Computed values

1. ZnSi2O5 (P21): r2SCAN mean atomic volume 13.2 Å³/atom
2. ZnTa2Zr (Pmma): r2SCAN mean atomic volume 18.2 Å³/atom
3. Mn3Ta2Si (P63/mmc): r2SCAN mean atomic volume 13.5 Å³/atom
4. CuRhTiO4 (P4122): r²SCAN+U mean atomic volume 10.9 Å³/atom
5. Ga2Sc6O (Fm-3m): PBEsol mean atomic volume 18.0 Å³/atom
6. RhOF (Pnma): r2SCAN mean atomic volume 11.3 Å³/atom
7. NiMg2P2 (C2/m): r²SCAN+rVV10 mean atomic volume 15.3 Å³/atom
8. Be2Mn9Nb6Zr2 (P-6m2): r2SCAN mean atomic volume 15.2 Å³/atom
9. MnCoSe3 (P6322): r²SCAN+rVV10 mean atomic volume 18.9 Å³/atom
10. B2O3-I: r2SCAN mean atomic volume 9.1 Å³/atom; vs observed: volume 9.05 Å³/atom (diffraction)
11. Pd2IrMn2Y (Pmmm): r2SCAN mean atomic volume 16.2 Å³/atom
12. Ta2CoS6 (P-1): r²SCAN+rVV10 mean atomic volume 19.6 Å³/atom
13. CuInSn2SiN4 (R3m): r²SCAN+rVV10 mean atomic volume 16.3 Å³/atom
14. Ga2FeTe5 (Pmn21): r²SCAN+rVV10 mean atomic volume 28.6 Å³/atom
15. TiRhInO5 (P21/c): r2SCAN mean atomic volume 11.2 Å³/atom
16. Al2ZnB2ON4 (P21): r2SCAN mean atomic volume 10.8 Å³/atom
17. Zr3O7 (Immm): r²SCAN+rVV10 mean atomic volume 10.9 Å³/atom
18. Mo3N (P6322): r2SCAN mean atomic volume 13.1 Å³/atom
19. CoCaC (P42/mmc): r2SCAN mean atomic volume 16.3 Å³/atom
20. AlCu5La12Si3Se9S19 (P1): rev-vdW-DF2 mean atomic volume 22.9 Å³/atom
21. Li2CdSnGe (Imma): r2SCAN mean atomic volume 20.5 Å³/atom
22. CmPS3 (P21/m): r2SCAN mean atomic volume 20.7 Å³/atom
23. TiEuPrO4 (P21/c): r²SCAN+U mean atomic volume 14.1 Å³/atom
24. TlAgS2 (P-1), no spin: r2SCAN mean atomic volume 25.8 Å³/atom
25. VMg3O4 (Cmmm): r2SCAN mean atomic volume 9.4 Å³/atom
26. rock-salt CaTe (Fm-3m), without spin polarization: r2SCAN mean atomic volume 32.5 Å³/atom; vs observed: CaTe (Fm-3m): volume 31.93 Å³/atom (diffraction)
27. PtSi2P4 (P2/m): r²SCAN+rVV10 mean atomic volume 19.1 Å³/atom
28. HfBaSe3 (Pnma): r²SCAN+rVV10 mean atomic volume 27.6 Å³/atom
29. Mn2Na2S3 (C2/c): r2SCAN mean atomic volume 21.1 Å³/atom
30. Ba6Si (P-3m1): r2SCAN mean atomic volume 61.2 Å³/atom
31. TaY2Te5 (P-1): r²SCAN+rVV10 mean atomic volume 32.6 Å³/atom
32. Na2GeS3 (Cmc21): r2SCAN mean atomic volume 24.9 Å³/atom